DFT results

When AlGaO₃ [R3̄] is calculated with r2SCAN+rVV10 (remark: doubtful: it includes the strain energy of another functional's geometry), the heat of formation is -2.80 eV per atom.
We ran GGA-PBEsol on EuSrSi₂Ge₂ [Imm2] and found that its heat of formation is -0.53 eV per atom.
When Au2Al (γ) is measured, the formation enthalpy is -104.7 kJ/mol. We ran GGA-PBE on MoSi2-type Au2Al [I4/mmm] (remark: doubtful: it includes the strain energy of another functional's geometry) and found that its heat of formation is -0.31 eV per atom.
We ran AM05 on NiCoV₂Si₈ [C2/m] (remark: doubtful: it includes the strain energy of another functional's geometry) and found that its heat of formation is -0.34 eV per atom.
When SnPbSi4Ge6 [C2] is calculated with RPBE (remark: doubtful: it includes the strain energy of another functional's geometry), the heat of formation is 0.12 eV per atom.
We ran PET-OMat-S (machine-learned potential) on Al₄W [I4/m] and found that its heat of formation is -0.14 eV per atom.
We ran MACE-MPA-0+D3(BJ) (machine-learned potential) on Sn2GeN4 [P21/m] and found that its heat of formation is 0.04 eV per atom.
We ran GGA-PBEsol on TiZrGeSi₃ [C2] and found that its heat of formation is -0.60 eV per atom.
We ran GGA-PBE on L10 GaTi (remark: doubtful: it includes the strain energy of another functional's geometry) and found that its heat of formation is -0.45 eV per atom.
When GeSi₂C₂Sn [Cm] is calculated with GGA-PBEsol, the heat of formation is 0.32 eV per atom.
Measurements on HZn2AsO5 (Pnnm) find a formation enthalpy of -1402 kJ/mol (powder, 298.15 K, acid-solution calorimetry in 5 N HCl). We ran r²SCAN on HZn₂AsO₅ [P1̄] (remark: doubtful: it includes the strain energy of another functional's geometry) and found that its heat of formation is -1.48 eV per atom.
When a 2D form of γ-GaSe [R3m] (number of layers: 1) is calculated with GGA-PBE (remark: doubtful: it includes the strain energy of another functional's geometry), the heat of formation is -0.60 eV per atom.
We ran TPSS on PtSeS [P21/c] (remark: doubtful: it includes the strain energy of another functional's geometry) and found that its heat of formation is -0.17 eV per atom.
When TaHfSi [Amm2] is calculated with PET-OMat-S (machine-learned potential), the heat of formation is -0.31 eV per atom.
In experiments on SiO2 (P42/mnm), the formation enthalpy is -874.4 kJ/mol (stishovite, 298 K). When stishovite (SiO₂) [P4₂/mnm] is calculated with r²SCAN (remark: doubtful: it includes the strain energy of another functional's geometry), the heat of formation is -2.80 eV per atom.
We ran optB86b-vdW on ZrCo₂Si₂ [I4/mmm] (remark: doubtful: it includes the strain energy of another functional's geometry) and found that its heat of formation is -0.82 eV per atom.
When a sheet of GeSb2Se2Te2 [R3m] (1 layer) is calculated with r2SCAN+rVV10 (remark: doubtful: it includes the strain energy of another functional's geometry), the heat of formation is -0.11 eV per atom.
When a sheet of InGaSe2 [C2/m] (1 layer) is calculated with PET-OMat-S+D3(BJ) (machine-learned potential), the heat of formation is -0.36 eV per atom.
We ran optB88-vdW on Pd₂SrAs₂ [I4/mmm] and found that its heat of formation is -0.70 eV per atom.
When AgInI4 [P2/m] is calculated with PBE+D3(BJ), the heat of formation is -0.67 eV per atom.
When NbTaN₂Br₂ [P3m1] is calculated with LDA, the heat of formation is -0.98 eV per atom.
When CuPt-ordered GaInSb₂ is calculated with optB86b-vdW (remark: doubtful: it includes the strain energy of another functional's geometry), the heat of formation is -0.07 eV per atom.
We ran PW91 on Ru₃FeNi₄ [R3̄m] (remark: doubtful: it includes the strain energy of another functional's geometry) and found that its heat of formation is 0.13 eV per atom.
When Ga3PSb2 [I-4m2] is calculated with PET-OMAD-S+D3(BJ) (machine-learned potential), the heat of formation is -0.12 eV per atom.